compound, space group, system, method, result, experiment
NaCl-type LaTe, -, compare: elements, DFT-PBE, DFT-PBE atomic volume 34.12 Å3/atom; PBE formation energy -1.590 eV per atom, "volume = 33.11 Å³/atom (diffraction), formation enthalpy = -1.447 eV/atom (298 K, Knudsen effusion mass spectrometry)"
Fe(OH)2, P-3m1, compare: mixture, DFT-PBE, DFT-PBE atomic volume 8.63 Å3/atom; PBE formation energy -0.890 eV per atom; maximum atomic magnetic moment (PBE) 3.43 μB, "formation enthalpy = -135.8 kcal/mol (298 K, precipitated); Fe(OH)2 (Cmcm): volume = 7.45 Å³/atom (diffraction)"
MgBe2H6, Ibam, compare: mixture, DFT-PBE, DFT-PBE atomic volume 9.79 Å3/atom; PBE formation energy -0.082 eV per atom, -
Be4ReN5, Cc, compare: mixture, DFT-PBE, DFT-PBE atomic volume 8.71 Å3/atom; PBE formation energy -0.635 eV per atom, -
CeNiAl, P-62m, compare: mixture, DFT-PBE, DFT-PBE atomic volume 18.63 Å3/atom; PBE formation energy -0.564 eV per atom, -